First-principles data

1. Cu3N (Pm-3m), +2.25% biaxial strain in the (001) plane, other dimensions held: HSE06 calculated lowest direct bandgap 1.811 eV, ΔE vs. the undeformed cell 11.91 meV/atom, average of the two in-plane principal stresses (tension taken as positive) 5.727 GPa; vs measured: Cu3N (Pm-3m): smallest direct gap 1.77 eV (direct Tauc gap, N-rich film sputtered in N2+Ar at 3.5 Pa, surface oxidised, transmission)
2. YLu3C2F4 (Cm): HSE06 calculated lowest direct bandgap 1.897 eV
3. lead(IV) sulfide (I4/mcm), uniaxial ε_[100] = +3.6%, ε⊥ = 0: HSE06 calculated lowest direct bandgap 1.357 eV, ΔE vs. the undeformed cell 7.150 meV/atom, σ (uniaxial, tension positive) 2.563 GPa
4. TiGeO4 (I-4m2), ε_biax = +2% in the (001) plane: M06 calculated lowest direct bandgap 4.769 eV
5. MgCN2 (R-3m), +0.5% uniaxial strain along [0001]: LDA calculated lowest direct bandgap 4.525 eV
6. chalcopyrite magnesium silicon arsenide, strained +3.6% in shear between [001] and [100]: SCAN calculated lowest direct bandgap 1.411 eV; vs measured: unstrained MgSiAs2 (I-42d): band gap 1.83 eV
7. Al2BP3 (P3m1), +2% [0001] uniaxial strain: DD-RSH-CAM calculated lowest direct bandgap 2.063 eV
8. LiTaOsSi (F-43m): HSE06 calculated lowest direct bandgap 2.363 eV
9. NaAlSbH (P6_3mc): GW (G0W0 from HSE06) calculated lowest direct bandgap 3.398 eV
10. Ca2Al2S2Se3 (P-3m1): HSE06+D3 calculated lowest direct bandgap 2.121 eV
11. HgBiOSe (C2), in the HgBiOS lattice: HSE06 calculated lowest direct bandgap 2.237 eV
12. FrCs2TaO4 (I-42m): PBEsol calculated lowest direct bandgap 3.275 eV
13. orthorhombic germanium monosulfide, -0.8% [001] uniaxial strain: HSE06 calculated lowest direct bandgap 1.755 eV; vs measured: unstrained GeS (Pnma): smallest direct gap 1.59 eV (single crystal, 295 K, photoreflectance)
14. WMo2Se2Te4 (P3m1): HSE06 calculated lowest direct bandgap 0.868 eV
15. B-type yttria, +2.25% [100] uniaxial strain: DD-RSH-CAM calculated lowest direct bandgap 7.282 eV; vs measured: unstrained Y2O3 (Ia-3): band gap 5.6 eV (approximate)
16. SnGeS3 (R-3): M05-2X calculated lowest direct bandgap 2.743 eV; vs measured: SnGeS3 (P21/c): band gap 2.23 eV
17. GaB4As4Sb (Imm2): optB88-vdW calculated lowest direct bandgap 0.261 eV
18. CdZn2STe2 (I-4m2), +3% uniaxial strain along [001], other dimensions held: vdW-DF-C09 calculated lowest direct bandgap 0.742 eV
19. RaAuSeF (P4/nmm), in the RaAuSF lattice: HSE06 calculated lowest direct bandgap 1.195 eV
20. Mg2STe (I-42d): SCAN calculated lowest direct bandgap 3.088 eV
21. orthorhombic barium disilicide: HSE06 calculated lowest direct bandgap 1.486 eV; vs measured: BaSi2 (Pnma): smallest direct gap 1.39 eV (film, 500 nm, 295 K, direct absorption edge from photocurrent spectrum)
22. InAl4Sb5 (Cm): r²SCAN+rVV10+SOC calculated lowest direct bandgap 1.433 eV
23. zincblende magnesium telluride, ε_biax = +2.4% in the (001) plane, all other strains zero: HSE06 calculated lowest direct bandgap 2.986 eV; vs measured: unstrained MgTe (F-43m): band gap 3.6 eV
24. ScInW2O8 (P-3m1): CAM-B3LYP calculated lowest direct bandgap 7.557 eV
25. BaCaAg2As2 (P-3m1), ε_biax = -1% in the (11-20) plane: revPBE0+SOC calculated lowest direct bandgap 1.083 eV, ΔE vs. the undeformed cell 1.596 meV/atom, average of the two in-plane principal stresses (tension taken as positive) -1.022 GPa
26. Ca2PbBr6 (C2/m), ε_biax = -1.2% in the (001) plane: HSE06+D3(BJ) calculated lowest direct bandgap 4.347 eV, ΔE vs. the undeformed cell 1.050 meV/atom, average of the two in-plane principal stresses (tension taken as positive) -0.432 GPa
27. In2Ti2O7 (C2/m): r²SCAN calculated lowest direct bandgap 3.804 eV
28. Mo4S5Se3 (P3m1): HISS calculated lowest direct bandgap 0.602 eV
29. BaCaOTe (P6_3mc): LC-ωPBE calculated lowest direct bandgap 7.611 eV, GH 17.19 GPa, Hill-averaged Young's modulus 45.16 GPa, elastic stiffness constant C11 57.06 GPa, elastic stiffness constant C12 30.81 GPa, elastic stiffness constant C13 31.59 GPa
30. zinc-blende BP (F-43m), -1% uniaxial strain along [110]: HSE06 calculated lowest direct bandgap 4.217 eV, ΔE vs. the undeformed cell 1.569 meV/atom, σ (uniaxial, tension positive) -4.189 GPa; vs measured: BP (F-43m): smallest direct gap 4.25 eV (film, photo- and electroreflectance)
31. ScAlN2 (P-4m2), +2% biaxial strain in the (001) plane, other dimensions held: LC-ωPBE calculated lowest direct bandgap 9.423 eV
32. Cu2ZnBr4 (P-42m), pressurized to 4.5 GPa: HSE06 calculated lowest direct bandgap 2.893 eV